Computed values

With DFT (LDA), we obtain for ZrWS4 (zirconium tungsten sulfide) [P2/m, #10] an average DOS within approximately ±0.2 eV of the Fermi level of 0.579 states/eV per atom.

Calculations on a freestanding sheet of MoSSe with r²SCAN+rVV10 (remark: doubtful) yield a CBM depth below vacuum of 4.6 eV.

With PBE+D3(BJ), we obtain for antimony telluride (Sb2Te3) [R-3m, #166] a cell length a of 4.272 Å, a unit-cell edge length c of 29.87 Å, a ρ of 6.610 g cm⁻³, an avg. NN distance rNN of 3.034 Å, a shortest Sb nearest-neighbour distance of 3.006 Å and a largest Sb–ligand distance in the first coordination shell of 3.149 Å. As measured, it has a = 4.25, c = 30.48 Å (hexagonal) and a density of 6.505 g/cm³ (trigonal).

With DFT-PBEsol, we obtain for ZrOSe [I-4m2, #119] a volume per atom of 20 Å³ per atom.

With LAK, we obtain for Co2PtPd intermetallic [Pmmm, #47] an average DOS within approximately ±0.2 eV of the Fermi level of 0.703 states/eV per atom, an average band velocity magnitude at EF of 4.205 10⁵ m/s, a spin polarization around the Fermi energy of -62.46 % and a maximum atom-resolved spin moment of 2.198 Bohr magnetons.

Calculations on CaZnO2 (calcium zinc oxide) [R-3m, #166] (ordered, space group R3m, 50% unlike pairs) with SevenNet-0 (machine-learned potential) yield a relative energy taking the R-3m atomic ordering with 25% unlike-species pairs as zero of -3.934 meV per atom.

With WC, we obtain for SnPbSeTe [P4/mmm, #123] a volume per atom of 31 Å³ per atom.

Calculations on BiNbTe4 [Imma] (+1% biaxial strain in the (010) plane) with DFT-PBEsol yield an energy difference ΔE with respect to the unstrained lattice of 0.803 meV per atom and a mean in-plane normal stress in the tension-positive convention of 0.419 GPa.

With non-SCC DFTB (tight binding), we obtain for silicon carbide (SiC) [P-6m2, #187] an E − E(P63mc) of 1312 meV per atom.

With DFT-PBEsol, we obtain for tungsten disulfide (WS2) [P21/c, #14] (-3% uniaxial deformation along [001]) an average Poisson strain of 0.405 %.

Calculations on pyrochlore indium germanate (biaxially strained by -0.5% in the (110) plane) with DFT-PBE yield an energy difference ΔE with respect to the unstrained lattice of 0.510 meV per atom and a mean in-plane normal stress in the tension-positive convention of -1.503 GPa.

With PBE+D3(BJ), we obtain for Br2Cl3F3 [Cm, #8] (biaxially strained by +0.75% in the (001) plane) a volume per atom of 24 Å³ per atom.

With DFT-PBEsol, we obtain for ThCrSe3 [Cmcm] a ρ of 8.010 g cm⁻³, an avg. NN distance rNN of 2.625 Å, a cell length a of 3.976 Å, a lattice parameter b of 11.70 Å, a unit-cell edge length c of 9.287 Å and a ⟨d⟩ from the Cr site to its 6 NNs of 2.561 Å.

Calculations on CuBi [R-3m] (on the lattice of CuIn) with DFT (LDA) yield an average DOS within approximately ±0.2 eV of the Fermi level of 0.308 states/eV per atom and an average band velocity magnitude at EF of 14.01 10⁵ m/s.

Calculations on In2PI [R3m, #160] (at the lattice parameters of In2PBr) with PBE+D3(BJ) yield a directionally averaged hole effective mass (harmonic mean) of 0.406 m0.

Calculations on WMoN2 (tungsten molybdenum nitride) [Imm2, #44] (+1% uniaxial deformation along [100], cell otherwise fixed) with DFT-r2SCAN (remark: doubtful: the average over energy may be far from the value at the Fermi level itself, and can even change the other way) yield an average DOS within approximately ±0.2 eV of the Fermi level of 0.413 states/eV per atom.

Calculations on fluorite-type CoSi2 [Fm-3m] (+1.6% biaxial strain in the (110) plane) with PET-MAD-S 1.6 (machine-learned potential) yield a softest optical mode frequency at q = 0 (negative if unstable) of 287.9 1/cm.

Calculations on TaCuCo2 intermetallic [P4/mmm, #123] with DFT-r2SCAN yield an average DOS within approximately ±0.2 eV of the Fermi level of 0.163 states/eV per atom and an average band velocity magnitude at EF of 4.420 10⁵ m/s.

With RPBE, we obtain for bcc vanadium (external pressure of 1.5 GPa) a computed band gap of 0.0 eV. In the lab, V (Im-3m) at ambient pressure shows a band gap of 0 eV (a metal, no gap).

Calculations on GaIn2N2Sb [P3m1, #156] with PET-MAD-S 1.6 (machine-learned potential) (remark: without LO-TO splitting) yield a top zone-centre optical mode of 675 1/cm.

With DFT-PBE, we obtain for Sc2AlN3 (scandium aluminum nitride) [I4/mmm, #139] (biaxially strained by -1.2% in the (110) plane) an energy difference ΔE with respect to the unstrained lattice of 4.359 meV per atom and a mean in-plane normal stress in the tension-positive convention of -5.417 GPa.

Calculations on a freestanding sheet of Bi2SSeTe (biaxial in-plane strain ε = +0.75%) with DFT-PBEsol yield an avg. NN distance rNN of 2.884 Å, a vertical height h between the lowest and highest atoms of 7.074 Å, a shortest Te nearest-neighbour distance of 3.211 Å and a largest Te–ligand distance in the first coordination shell of 3.211 Å.

With DFT-PBE, we obtain for NbTi3Si4 [Pmmm] (-0.75% biaxial strain in the (100) plane) a largest Si–ligand distance in the first coordination shell of 2.909 Å and a strain along the (100) plane normal of 0.699 %.

Calculations on Al2Zr4CO [P312, #149] with optB88-vdW (remark: doubtful: it includes the strain energy of another functional's geometry) yield a formation energy of -1.2 eV/atom.